Within r2SCAN, RbMn<sub>2</sub>NTe (space group I4mm, no. 107) is found to have a largest site-resolved magnetic moment of 3.54 μ_B, a saturation magnetic polarisation J<sub>s</sub> of 0.00 T and an E(lowest non-FM order) − E(FM) of -448.4 meV per magnetic atom. CaO<sub>2</sub>H<sub>2</sub> (space group P-3m1, no. 164) was studied in PBE, where its net magnetic moment μ equals 0.00 μB per atom. Within r²SCAN+rVV10, Ca<sub>6</sub>PtI<sub>10</sub> (space group P-1, no. 2) is found to have a density ρ of 4.35 g cm⁻³, an energy above the lowest-energy combination of other phases of 109 meV per atom and a cohesion energy of 3.63 eV atom⁻¹. NbOCl<sub>2</sub> (space group P2<sub>1</sub>/c, no. 14) was studied in r²SCAN+rVV10, where its net magnetic moment μ equals 0.00 μB per atom. Within r2SCAN, MgZn2-type ScTc<sub>2</sub> is found to have a net magnetic moment μ of 0.00 μB per atom. BaNi<sub>2</sub>Sn<sub>2</sub> (space group Cmcm, no. 63) was studied in r2SCAN, where its net magnetic moment μ equals 0.00 μB per atom. NaCuMgTe<sub>2</sub> (space group R3m, no. 160) was studied in HSE06, where its calculated smallest direct gap equals 1.75 eV. SiP (space group P6<sub>3</sub>/mmc, no. 194) was studied in r²SCAN+rVV10, where its atomic volume equals 20.5 A^3/atom. Experimentally, SiP (Cmc21) has a volume of 20.64 Å³/atom (293 K, diffraction). Within r²SCAN+rVV10, ThHfSe<sub>4</sub> (space group P2/m, no. 10) is found to have a net magnetic moment μ of 0.00 μB per atom. Na4AgVCl8 (space group Cmmm) was studied in r²SCAN+rVV10, where its ΔH<sub>f</sub> equals -1.80 eV atom⁻¹. β-PtI<sub>2</sub> (spin-unpolarized) was studied in r²SCAN+rVV10, where its density ρ equals 7.68 g cm⁻³ and its cohesion energy equals 3.18 eV atom⁻¹. As measured, PtI2 (P21/c) has a density of 7.65 g/cm³. As measured, PtI2 (phase not stated) has a cohesive energy of 2.87 eV per atom (heats of formation). Within r2SCAN, Rb<sub>2</sub>SF<sub>6</sub> (space group C2/m, no. 12) is found to have an atomic volume of 18.9 A^3/atom. Within r²SCAN+U, CoO(OH) (space group Cmc21) (no spin) is found to have a density ρ of 4.81 g cm⁻³. Measurements on CoO(OH) (R-3m) find a density of 4.6 g/cm³. Within r²SCAN+D4, AsHBr<sub>2</sub> (space group P2<sub>1</sub>, no. 4) is found to have a density ρ of 3.97 g cm⁻³ and an energy above the lowest-energy combination of other phases of 26 meV per atom. ZrOS (space group R-3m, no. 166) was studied in HSE06, where its calculated smallest direct gap equals 3.25 eV. Within r²SCAN+rVV10, YTiGe (space group P4/nmm, no. 129) is found to have an atomic volume of 20.9 A^3/atom. In experiments on it, the volume is 20.85 Å³/atom (diffraction).